DFT results

## ordered MgSn0.5Si0.5N2 (I-42m), uniaxial [001] strain of +0.5%
PET-OMat-S (machine-learned potential) results
volume per atom: 12.4 Å3/atom

## ZrMn6Ge6 (P6/mmm), 120° spin configuration
HISS results
remark: doubtful: it includes the strain energy of another functional's geometry
energy relative to the ferromagnetically initialized state: -117.0 meV per Mn atom

## LiNbCoAl (F-43m)
mBJ results
electron band mass: 0.23 m₀

## Pb2Zn5S5Se2 (R3m)
SG4 results
remark: doubtful: it includes the strain energy of another functional's geometry
E_f: -0.52 eV/atom

## Cr2MoVN4 (P-6m2), (0001) in-plane biaxial strain of -2.25%
r2SCAN+rVV10 results
density of electronic states g(E) within roughly 0.2 eV on either side of the Fermi level: 0.440 states/eV per atom
elastic strain energy: 20.81 meV per atom
average in-plane normal stress (+ tensile, − compressive): -18.03 GPa

## K2PuCl6 (P-3m1)
PBEsol results
volume per atom: 28.5 Å3/atom
observed: K2PuCl6 (C2/m): volume 31.14 Å³/atom (diffraction)

## Na2O (sodium monoxide) (Fd-3m), (111) in-plane biaxial strain of +1%
r2SCAN0 results
computed energy band gap: 3.13 eV

## VPd5 (Cmmm), (100) in-plane biaxial strain of -0.8%
r²SCAN results
total magnetic moment per atom: 0.23 μB/atom

## YGa (Cmcm)
r²SCAN results
volume per atom: 23.9 Å3/atom
observed: volume 23.79 Å³/atom (diffraction)

## NbGe (Immm), +0.75% uniaxial strain along [100]
PBEsol results
volume per atom: 17.3 Å3/atom

## CaPt4In2Sn (R-3m)
SOGGA results
density of electronic states g(E) within roughly 0.2 eV on either side of the Fermi level: 0.366 states/eV per atom

## RbKZnTe (F-43m)
HSE06 results
volume per atom: 38.2 Å3/atom

## manganese aluminium boride MAB phase
PBEsol+DMFT results
maximum dynamically screened moment of a d shell in the paramagnetic state: 0.451 Bohr magnetons
maximum equal-time d-shell moment: 1.857 Bohr magnetons
effective mass enhancement: 1.607

## Ag3In2 (P-3m1)
r2SCAN+SOC results
density of electronic states g(E) within roughly 0.2 eV on either side of the Fermi level: 0.252 states/eV per atom

## SrPtGa (P2_13)
r²SCAN results
R at 589 nm: 44.87 %
index of refraction at 589 nm: 2.672
k (589 nm): 2.429
index of refraction at 193 nm: 1.407
k (193 nm): 1.129

## B-ditantalum pentoxide
MACE-MPA-0 (machine-learned potential) results
volume per atom: 12.4 Å3/atom
observed: Ta2O5 (Pmmm): volume 12.73 Å³/atom (diffraction)

## SrAg2Se2 (C2/c)
r²SCAN results
electron band mass: 0.20 m₀

## Ni2CoCuIn2 (P3m1)
LDA results
density of electronic states g(E) within roughly 0.2 eV on either side of the Fermi level: 0.697 states/eV per atom
spin polarization around the Fermi energy: -2.86 %
max. atomic spin moment m_s: 0.339 Bohr magnetons

## PtNi3SiGe (P-6m2)
PBEsol results
R at 589 nm: 47.97 %
index of refraction at 589 nm: 2.847
index of refraction at 193 nm: 2.126

## TaOsP (Pnma)
PET-MAD-S 1.6 (machine-learned potential) results
E_f: -0.61 eV/atom

## LaTiNi (Pnma)
PBEsol results
E_f: -0.14 eV/atom

## ordered Hf0.25Zr0.75S0.75Se1.25 (Cm)
EV93 results
orientationally averaged effective hole mass (harmonic average): 0.316 m₀

## BaMgAg2Nb2O8 (P-3)
TM results
remark: doubtful: it includes the strain energy of another functional's geometry
E_f: -2.24 eV/atom

## chalcopyrite AgGaSe2 (I-42d)
HSE06 results
energy at which optical absorption first reaches 10 per micrometre: 2.971 eV
R at 589 nm: 22.36 %
index of refraction at 589 nm: 2.775
index of refraction at 193 nm: 2.257
k (193 nm): 1.488
observed: refractive index 2.8 (chalcopyrite)